| formula | space group | case | functional | remark | VBM depth below vacuum [eV] | experimental value |
|---|---|---|---|---|---|---|
| NaI | - | (110) slab, ca. 11 Å thick | HSE06@PBE | - | 6.20 | - |
| Ge4H | - | 2D sheet | HSE06 | - | 4.69 | - |
| WS2 | No. 194 | 2D sheet, 1 layer thick | HSE06@PBE | - | 5.86 | WS2 (R3m): ionisation energy 5.74 eV (film, 1 layer) |
| Sc3AlN4 (11-20) | No. 166 | 4.6 Å thick layer | r2SCAN | - | 3.47 | - |
| TaS2 | - | Va_S^{0} in a sheet, in-plane strain εxx = εyy = +4%, 36 atoms per cell | HSE06 | doubtful: the k-mesh, or the interpolation on it, may be too coarse | 5.98 | - |
| In2NCl | Pmn21 | sheet, 1 layer | HSE06@PBE | - | 6.08 | - |
| WSSe | - | Va_Se^{0} in a sheet, calculated in a cell of 36 atoms | PBE | doubtful | 5.76 | - |
| In2GaAsSb2 | Imm2 | (100) surface, 8.9 Å film | revPBE+D3 | - | 4.40 | - |
| rutile-type SiO2 (100) | - | 18.9 Å thick layer | LDA | - | 8.79 | SiO2 (amorphous): ionisation energy 9.4 eV |
| Sn2CGe (11-20) | No. 160 | 5.9 Å thick layer | LDA | - | 4.47 | - |
| β-BiF3 (010) | - | 7.2 Å thick layer | PBEsol | - | 8.31 | - |
| AlN (10-10) | - | 8.1 Å thick layer | LDA | - | 5.95 | AlN (P63mc): ionisation energy 9.5 eV (air-exposed epitaxial film, unchanged after sputter and anneal, synchrotron ARUPS) |
| InAlPAs | R3m | (11-20) surface, 6.2 Å film | RPBE+D3 | - | 5.19 | - |
| PbSnTe2 (110) | No. 123 | 6.4 Å thick layer | r2SCAN | - | 4.30 | - |
| AgAlO2 | Pna21 | (010) surface, 3.4 Å film | LAK | - | 6.33 | - |
| ScAlN2 (11-20) | No. 156 | 5.0 Å thick layer | HSE06 | - | 4.95 | - |
| Zn2CdS3 (100) | No. 36 | 11.9 Å thick layer | r2SCAN | - | 6.52 | - |
| GaSe | - | 2D sheet | r2SCAN | - | 5.57 | - |
| Ge3H | - | 2D sheet, Br-terminated in place of the outermost H | HSE06 | - | 5.82 | - |
| SrAgSF (100) | No. 129 | 6.1 Å thick layer | HSE06@PBE | - | 4.40 | - |
| InGaAlAs3 | - | (10-10) slab, thickness t ≈ 7 Å (ordered-cell indices) | PBEsol+D3(BJ) | - | 4.93 | - |
| monoclinic LiBO2 (010) | - | 10.9 Å thick layer | HSE06@PBE | - | 7.80 | - |
| cassiterite (SnO2) | - | (001)-oriented surface, 9.6 Å thick layer | PBEsol | - | 6.59 | SnO2 (P42/mnm): ionisation energy 7.9 eV |
| InGaSe2 | No. 186 | 2D sheet, 2-layer slab | LDA+SOC | doubtful | 5.94 | - |